{"compound": "B3 AlP", "method": "GW (G0W0@PBEsol)", "calculated smallest direct gap [eV]": 3.982, "experiment": "smallest direct gap = 3.62 eV (zincblende, 298 K)"}
{"compound": "Li16Nb2N8O", "space_group": "R-3, rhombohedral", "system": "-0.8% biaxial strain in the (0001) plane", "method": "HSE06@PBE", "calculated smallest direct gap [eV]": 4.664}
{"compound": "zirconium hafnium selenide (Zr3HfSe8)", "space_group": "P-4m2, tetragonal", "method": "HSE06@PBE", "remark": "doubtful: the step to a band edge, which was taken from another method's bands, may not hold here", "calculated smallest direct gap [eV]": 1.225}
{"compound": "sapphire (Al2O3)", "method": "optB88-vdW", "calculated smallest direct gap [eV]": 6.132, "experiment": "band gap = 8.7 eV (α, single crystal)"}
{"compound": "platinum palladium fluoride (PtPdF8)", "space_group": "C2, monoclinic", "method": "DFT-PBE", "calculated smallest direct gap [eV]": 0.729}
{"compound": "rosiaite (PbSb2O6)", "method": "hybrid DFT (HSE06)", "calculated smallest direct gap [eV]": 3.597}
{"compound": "indium iodide (InI)", "system": "2D sheet", "method": "HSE06@PBE", "calculated smallest direct gap [eV]": 2.741}
{"compound": "MoO2", "system": "sheet", "method": "PBE+U", "calculated smallest direct gap [eV]": 1.746}
{"compound": "Hf2SiGe3N8", "space_group": "Cm", "method": "AM05", "calculated smallest direct gap [eV]": 1.048}
{"compound": "cinnabar-type HgTe", "method": "DFT-PBE", "calculated smallest direct gap [eV]": 0.703, "experiment": "HgTe (zincblende, F-43m): band gap = 0.0 eV (298 K, zero-gap, direct)"}
{"compound": "NaAuC2N2", "space_group": "R-3, rhombohedral", "system": "+0.5% biaxial strain in the (0001) plane", "method": "HSE06@PBE", "calculated smallest direct gap [eV]": 2.123}
{"compound": "AsP", "space_group": "Cmc21", "method": "rev-vdW-DF2", "calculated smallest direct gap [eV]": 0.321, "experiment": "AsP (alloy, Cmce): band gap = 0.23 eV (FTIR absorption)"}